## Mn1 Ni1 Ta1 Ti1 (No. 216), biaxial ε_∥ = -0.5%, (001) plane
HSE results
volume per atom: 13.6 Å^3/atom

## Pb3S2I2 (C2/m)
PET-MAD-S 1.6 (machine-learned potential) results
volume per atom: 35.8 Å^3/atom

## TiCu4Al3 (I4/mmm)
r2SCAN+SOC results
ΔE_f: -0.24 eV atom⁻¹

## Al1 B3 Ga3 N7 (No. 160), at 12 gigapascals
r²SCAN results
relative volume variation: -4.491 %

## C2 Cr2 Nb1 (No. 166), -0.75% uniaxial deformation along [1-100]
HISS results
remark: doubtful: this method may have relaxed the cell to another structure than the given one
volume per atom: 10.2 Å^3/atom

## At2 H4 Li5 Na1 (No. 21)
r²SCAN results
ΔE_f: -0.66 eV atom⁻¹

## Au1 Cl2 I1 K4 (No. 10)
r2SCAN+SOC results
volume per atom: 35.8 Å^3/atom

## PbHfO3 (R3c)
PET-OMAD-S (machine-learned potential) results
C44: 56.78 GPa
ν_H: 0.285
polycrystalline longitudinal elastic wave velocity v_l: 4.424 km/s
transverse sound velocity v_t of the polycrystalline aggregate: 2.428 km/s
elastic Debye temperature θ_D: 335.2 K

## Cu1 Zr2 (No. 12), at 5 gigapascals
GGA-PBEsol results
volume per atom: 18.0 Å^3/atom
observed: Cu1 Zr2 (I4/mmm) at ambient pressure: volume = 19.33 Å³/atom (diffraction)

## Bi1 In1 O3 (No. 8)
r2SCANh+SOC results
calculated band gap E_g: 3.72 eV

## Ca1 Ga1 H5 (No. 216)
HSE results
lowest Γ-point phonon frequency excluding acoustic modes (imaginary reported as negative): -99.74 cm-1

## Cu1 Ru4 Ti3 (No. 166)
r²SCAN results
volume per atom: 13.9 Å^3/atom

## As1 Bi1 Se3 (No. 160)
HSE06+D3(BJ) results
calculated minimum direct band gap: 0.552 eV
hole effective mass (harmonic mean over directions): 0.264 m0

## Co3 Fe2 Sn1 (No. 164), in the unit cell of Fe2Co3Ge
GGA-PBEsol results
remark: without LO-TO splitting
ω_max(Γ): 339 cm-1

## Ac1 Br1 S1 (No. 129), -1.2% uniaxial deformation along [001]
r2SCANh results
volume per atom: 31.8 Å^3/atom

## Cu1 Nb1 Ru2 (No. 123)
HISS results
volume per atom: 13.7 Å^3/atom

## As1 Ga1 (No. 136), biaxial ε_∥ = +2.4%, (001) plane
r2SCAN+D4 results
volume per atom: 24.6 Å^3/atom
observed: unstrained As1 Ga1 (F-43m): volume = 22.59 Å³/atom (diffraction)

## C1 Nb1 Si1 Zr1 (No. 186)
GGA-PBEsol results
room-temperature resistivity: 26.6 μΩ cm

## Cl1 I5 Ir2 P3 Rh1 (No. 8)
r2SCAN+D3(BJ) results
ΔE_f: -0.52 eV atom⁻¹

## B1 Br2 Mg1 O3 Rb1 Zn1 (No. 146)
LDA+U results
hole effective mass (harmonic mean over directions): 1.841 m0

## Au1 Cs4 P2 Rb1 (No. 166)
DFT-LDA results
remark: without LO-TO splitting
ω_max(Γ): 306 cm-1

## Cs2S (Fm-3m)
r2SCAN+D3(BJ) results
calculated minimum direct band gap: 2.855 eV

## Cu3 Hf1 Se4 (No. 215)
AM05 results
volume per atom: 22.5 Å^3/atom

## Au1 In2 (No. 225), +0.8% uniaxial deformation along [111]
HSE results
DOS near E_F (about ±0.2 eV): 0.306 states/eV per atom
average Fermi velocity: 13.75 10⁵ m/s
strain energy E_s: 0.169 meV/atom
uniaxial stress (tension positive): 0.155 GPa